DFT results

formula	space group	system	method	remark	result	experimental value
(001)-oriented monoclinic LiAg2 surface	P2/m, No. 10	20.2 Å thick film	optB86b-vdW	-	N(E) within ~0.2 eV of E_F 0.298 states/eV per atom	-
Li4GeSiS6	Cm	(010) surface, 5.9 Å film	PBEsol	-	electron affinity 3.38 eV	-
orthorhombic ordered Ga0.5Al0.5N	C222, No. 21	neutral N interstitial, in-plane biaxial strain of -1.5%, (110) orientation (pseudocubic {100}), 32-atom simulation cell	PBE+D3	-	total spin moment m_s of the cell 1 μB; largest atomic spin magnetic moment 0.428 μB	-
ordered GaTe0.125Se0.375S0.5	-	two-dimensional structure	vdW-DF	doubtful	electron affinity 3.69 eV	-
cubic manganese monosulfide (MnS)	Fm-3m, No. 225	(110) surface, 10.1 Å thick film	PBE	-	net magnetization 1.78 μ_B/atom	-
SrIr2	Fd-3m	Cu substituting for Ir, 1 in 16	PBEsol	doubtful: it includes the strain energy of another functional's geometry	substitutional energy -0.20 eV	-
trigonal zinc silicon nitride (ZnSiN2)	P3m1, No. 156	(11-20) surface, 6.1 Å thick film	HSE06@PBE	-	computed bandgap 2.75 eV	-
(100)-oriented tetragonal GaSn surface	I-4m2, No. 119	16.6 Å thick film	LDA	-	electron work function 4.21 eV	-
rhombohedral ZrTaC2	R-3m, No. 166	neutral vacant Zr site, 28-atom supercell, referenced to the pure elements	PBEsol	-	defect formation energy 6.58 eV	-
(100)-oriented orthorhombic In3N2As surface	Imm2, No. 44	5.6 Å thick film	LDA	-	electron affinity 4.53 eV	-
trigonal Cd6S3TeSe2	P31m, No. 157	-	Stillinger-Weber (force field)	-	mean atomic volume 27.2 Å3/atom	-
(11-20)-oriented trigonal ZrTiNbN3 surface	P3m1, No. 156	7.7 Å thick film	PBEsol	-	nearest-neighbor distance averaged over all atoms 2.058 angstrom; vertical distance between the film's topmost and bottommost nuclei 6.213 angstrom; closest atom–atom distance 1.966 angstrom	-
Ga2TeSe	P-3m1	sheet, 2 layers	PBE+D3(BJ)	doubtful	IP 5.48 eV	-
orthorhombic Sn2CGe	Pmn2_1, No. 31	-	r²SCAN	-	N(E) within ~0.4 eV of E_F 0.072 states/eV per atom	-
ilmenite CdSnO3	R-3	(11-20) surface, 11.0 Å film	PBEsol	-	IP 6.89 eV	-
orthorhombic MnSnH3	Cmcm, No. 63	-	PBE+D3(BJ)	-	mean atomic volume 9.0 Å3/atom	-
(11-20)-oriented trigonal ZrTiVN3 surface	P3m1, No. 156	6.1 Å thick film	PBEsol	-	N(E) within ~0.2 eV of E_F 0.527 states/eV per atom	-
layered hexagonal aluminium nitride	-	-	PBE	-	lattice constant a 3.314 angstrom; lattice parameter c 4.187 angstrom; ρ 3.418 g/cm3; nearest-neighbor distance averaged over all atoms 1.914 angstrom; closest atom–atom distance 1.914 angstrom	AlN (P63mc): density 3.3 g/cm³ (ceramic, 99% purity)
(010)-oriented monoclinic Pb2SnS3 surface	P2_1/m, No. 11	8.4 Å thick film	PBE	-	surface energy per unit area 0.19 J m-2	-
HfSnS2Se2	P2/m	-	HSE06	-	computed direct gap E_g,dir 0.820 eV	-
6H-ZnS	P63mc	-	LDA	-	mean atomic volume 18.6 Å3/atom	ZnS (8-layer polytype, P63mc): volume 19.71 Å³/atom (diffraction)
monoclinic ordered In0.25Ga0.75Se	Cm, No. 8	two-dimensional structure, 1-layer	MS2	doubtful	electron affinity 3.88 eV	-
hexagonal lutecium (Lu)	P6_3/mmc, No. 194	(11-20) surface, 8.6 Å thick film	r²SCAN	-	nearest-neighbor distance averaged over all atoms 3.332 angstrom; vertical distance between the film's topmost and bottommost nuclei 6.848 angstrom; closest atom–atom distance 3.329 angstrom	-
CuZr2	-	(001) film, about 11 Å thick, with Ti for the outermost Zr	optB86b-vdW	-	electron work function 3.97 eV	-
rhombohedral GeSb2Se2Te2	R3m, No. 160	two-dimensional structure, 1-layer	rev-vdW-DF2	-	enthalpy of formation 0.02 eV atom⁻¹	-
tetragonal ordered ZnS0.8Te0.2	I-4m2, No. 119	-	PET-OMat-S (machine-learned potential)	-	mean atomic volume 21.9 Å3/atom	-
(10-10)-oriented L11 NiCu surface	R-3m, No. 166	5.0 Å thick film	PBEsol	-	nearest-neighbor distance averaged over all atoms 2.404 angstrom; vertical distance between the film's topmost and bottommost nuclei 4.200 angstrom; closest atom–atom distance 2.351 angstrom	-
(11-20)-oriented KO3Cl phase II surface	-	11.4 Å thick film	LAK	-	electron affinity 0.90 eV	-
monoclinic ordered Ge0.2Si0.8	Cm, No. 8	neutral vacant Ge site (site 1 of 2), supercell of 30 atoms, under germanium-rich conditions	PBEsol	-	defect formation energy 3.29 eV	-
1T-stannic selenide	-	-	optB88-vdW	-	mean atomic volume 27.3 Å3/atom	volume 25.74 Å³/atom (diffraction)
BiSb3Te6	-	Ti substituting for Sb (site 1 of 3) in a sheet, 1 in 6	PBEsol	-	lattice constant a 4.250 angstrom; cell parameter along the b axis 7.355 angstrom; thickness excluding van der Waals radii 7.427 angstrom; avg. dopant–NN distance (6 neighbors) 2.821 angstrom; ΔA_atom/A_atom -0.616 %	-
tetragonal ordered In0.5Ga0.25Al0.25P	P-4m2, No. 115	Hg incorporated on the Al sublattice, substituted fraction x = 1/4	r²SCAN	-	lattice constant a 4.009 angstrom; lattice parameter c 11.53 angstrom; avg. dopant–NN distance (4 neighbors) 2.542 angstrom; change in average atomic volume 1.251 %	-